We ran r2SCAN on ZrTiCaBaO₆ (F4̄3m) and found that its ΔEf is -3.5 eV/atom.
We ran PET-OMat-S (machine-learned potential) on TaZrC₂ (R3̄m) and found that its ΔEf is -0.8 eV/atom.
We ran rSCAN on Sn₂Y₃Ca₃ (Pmmm) (remark: doubtful: it includes the strain energy of another functional's geometry) and found that its ΔEf is -0.4 eV/atom.
We ran SevenNet-0 (machine-learned potential) on FeLiSb (P4/nmm) and found that its ΔEf is -0.3 eV/atom.
We ran MACE-MPA-0 (machine-learned potential) on MnIr (Pm3̄m) and found that its ΔEf is -0.2 eV/atom.
We ran PBE+U on Al₄NiBaO₈ (Imm2) and found that its ΔEf is -3.0 eV/atom.
We ran r²SCAN+rVV10 on VCdO₃ (Cmcm) (remark: doubtful: it includes the strain energy of another functional's geometry) and found that its ΔEf is -2.1 eV/atom.
We ran LDA on MoNbN₂ (P6̄) (remark: doubtful: it includes the strain energy of another functional's geometry) and found that its ΔEf is -1.3 eV/atom.
Experiment gives BN (hexagonal, P63/mmc) a formation enthalpy of -60.2 kcal/mol (298 K, fluorine combustion calorimetry). When BN (P-6m2) (started as P-6m2) is calculated with LDA, the ΔEf is -1.5 eV/atom.
We ran PBE on TaPI (P6̄m2) (remark: doubtful: it includes the strain energy of another functional's geometry) and found that its ΔEf is -0.2 eV/atom.
When NbSSe (P3̄m1) is calculated with rev-vdW-DF2, the ΔEf is -1.0 eV/atom.
In experiments on Ta2N (phase not stated), the formation enthalpy is -65 kcal/mol (298 K). We ran PBEsol on Ta₂N (I4₁/amd) and found that its ΔEf is -1.0 eV/atom.
In the lab, GaLi (Fd-3m) shows a formation enthalpy of -69 kJ/mol (by direct reaction calorimetry). When GaLi (Fd3̄m) is calculated with LDA, the ΔEf is -0.4 eV/atom.
When SnSiO₄ (P2₁) is calculated with PBEsol, the ΔEf is -2.1 eV/atom.
We ran SCAN on TaGaP (P-62m) (remark: doubtful: it includes the strain energy of another functional's geometry) and found that its ΔEf is -0.2 eV/atom.
We ran rev-vdW-DF2 on WMoTe₄ (P6̄m2) and found that its ΔEf is -0.2 eV/atom.